Mg4ZnO5 in Immm, (010) surface, 4.2 Å film | DFT (LDA) | EA: 2.72 eV
Ge3Si5C5Sn3 in Pm | MACE-MPA-0 (machine-learned potential) | bulk modulus B<sub>0</sub>: 105 GPa
TaW in Pm | DFT (LDA) | volume per atom: 16.2 Å3/atom
YGaO3 in C2/m | DFT-PBEsol | shortest interatomic distance d<sub>min</sub>: 1.819 Å
Hf<sub>3</sub>Ge<sub>2</sub> in P4/mbm | MACE-MPA-0 (machine-learned potential) | ΔE<sub>f</sub>: -0.71 eV/atom
W<sub>2</sub>MoSi<sub>6</sub> (100) surface in C2/m, 7.9 Å slab | DFT-PBEsol | work function Φ: 4.45 eV
SnGe2N4 in P21/m | B3LYP (remark: doubtful: it includes the strain energy of another functional's geometry) | ΔE<sub>mix</sub> vs. P63/m Sn<sub>3</sub>N<sub>4</sub> and P63/m Ge<sub>3</sub>N<sub>4</sub>: 37.42 meV per atom
gold sesquioxide (Au<sub>2</sub>O<sub>3</sub>) in Fdd2 | DFT-PBE (remark: doubtful) | a-axis length: 10.59 Å | cell length b: 12.97 Å [experiment: a = 10.52, b = 12.827, c = 3.838 Å (diffraction, on the paper's own axes)]
spinel cadmium indium oxide in Fd-3m, neutral missing Cd atom (v<sub>Cd</sub>), calculated in a cell of 28 atoms | DFT-PBEsol | total magnetization of the cell: 1.999 Bohr magnetons | largest on-site spin moment: 0.376 Bohr magnetons
WIr<sub>2</sub> in Fd-3m | PET-OMat-S (machine-learned potential) | volume per atom: 15.7 Å3/atom
InSb<sub>3</sub>Te<sub>6</sub> in Cm | PBE+D3(BJ) | density of states within about 0.4 eV of the Fermi energy: 0.217 states/eV per atom
Cu<sub>2</sub>InGaO<sub>4</sub> in P-3m1, Hg-for-Ga substitution (Hg<sub>Ga</sub>), sublattice concentration 1/4 | DFT-PBE | substitutional energy: 4.05 eV
B1 zinc monoxide (001) surface, 10.7 Å slab | DFT-PBEsol | surface formation energy: 0.75 J/m^2
monoclinic CoGe in C2/m, (100) surface, 11.6 Å film | DFT-PBE | average nearest-neighbor distance ⟨d<sub>NN</sub>⟩: 2.371 Å | vertical distance between the film's topmost and bottommost nuclei: 10.21 Å | shortest interatomic distance d<sub>min</sub>: 2.304 Å
Nb<sub>5</sub>SbO<sub>6</sub> in I4/mmm | DFT-PBEsol | bulk modulus B<sub>0</sub>: 207 GPa
sphalerite-type cadmium(II) telluride (110) surface, 11.4 Å slab | revPBE | theoretical E<sub>g</sub>^dir: 1.594 eV [experiment: bulk CdTe (F-43m): band gap 1.47 eV (direct)]
Ge<sub>2</sub>Si<sub>3</sub>C<sub>3</sub>Sn<sub>2</sub> in P3m1, neutral missing Si atom (v<sub>Si</sub>) (site 3 of 3), calculated in a cell of 30 atoms | DFT-PBE (remark: doubtful) | density of states within about 0.4 eV of the Fermi energy: 0.136 states/eV per atom
TiSnO<sub>4</sub> in I-4m2 | DFT-PBEsol | volume per atom: 12.7 Å3/atom
ordered Sn<sub>0.5</sub>Ge<sub>0.5</sub>Se<sub>2</sub> in P-3m1, Bi-for-Sn substitution (Bi<sub>Sn</sub>), sublattice concentration 1/4 | PBE+D3(BJ) | density of states within about 0.4 eV of the Fermi energy: 0.354 states/eV per atom
HfZrGe2O8 in I-4, neutral Ge vacancy (site 1 of 2), 24-atom cell, from the pure elements | DFT (LDA) (remark: doubtful: it includes the strain energy of another functional's geometry) | E<sub>form</sub>: 11.40 eV
Bi<sub>2</sub>Te<sub>2</sub>S in R-3m | PBE+D3(BJ) | a-axis length: 4.242 Å | lattice parameter c: 29.32 Å | density: 7.689 g/cm^3 | average nearest-neighbor distance ⟨d<sub>NN</sub>⟩: 3.007 Å | average interlayer distance d: 9.773 Å [experiment: a = 4.238, c = 29.589 Å (tetradymite), density 7.3 g/cm³ (tetradymite, natural mineral)]
WC-type niobium(III) nitride | LAK | density of states within about 0.4 eV of the Fermi energy: 0.082 states/eV per atom
tetragonal perovskite lead(II) titanate, In-for-Ti substitution (In<sub>Ti</sub>), sublattice concentration 1/6 | DFT-PBE (remark: doubtful: it includes the strain energy of another functional's geometry) | substitutional energy: 6.21 eV
Ta3TiSi8 in C222, As substituting for Si (next to 5 Si, 3 Ta and 2 Ti), 12.5% As | DFT-r2SCAN | density of states within about 0.4 eV of the Fermi energy: 0.268 states/eV per atom